DFT results

compound  symmetry  case  method  volume [Å³/atom]  expt.
BeZn2S2Se  P3m1  -  PBEsol  19  -
MgCNi3  Pm-3m, no. 221  uniaxial [001] strain of -0.8%  MACE-MPA-0 (machine-learned potential)  11  -
Cs2SnClI5  I4mm  at 4 GPa  PW91  36  -
calcium metatantalate (CaTa2O6)  P42/mnm, no. 136  -  PBEsol  13  CaTa2O6 (Pnma): volume 12.41 Å³/atom (diffraction)